DFT results

Within r2SCAN+D3, Ag8SnSe6 (Pmn21) (remark: it relaxed far from the starting structure) is found to have a mean atomic volume of 22.5 Å^3/atom. In experiments on it, the volume is 22.80 Å³/atom (diffraction).
Within revPBE, BaFe2Se3 (Pnma, #62) is found to have a mean atomic volume of 26.7 Å^3/atom. Experimentally, it has a volume of 25.21 Å³/atom (300 K, diffraction).
Within DFT (r2SCAN), BaSrTi2O6 (Fm-3m) is found to have a mean atomic volume of 12.3 Å^3/atom.
Within vdW-DF2, cerussite (PbCO3) (Pnma) is found to have a mean atomic volume of 14.6 Å^3/atom. When PbCO3 (Pnma) is measured, the volume is 13.50 Å³/atom (diffraction).